How well do first-principles methods describe BaGdCuTe3 (Cmcm)?

Debye temperature. In the lab it is 183 K (calorimetric, T³ term of the low-temperature heat capacity). Calculations give 185 K with r²SCAN+rVV10.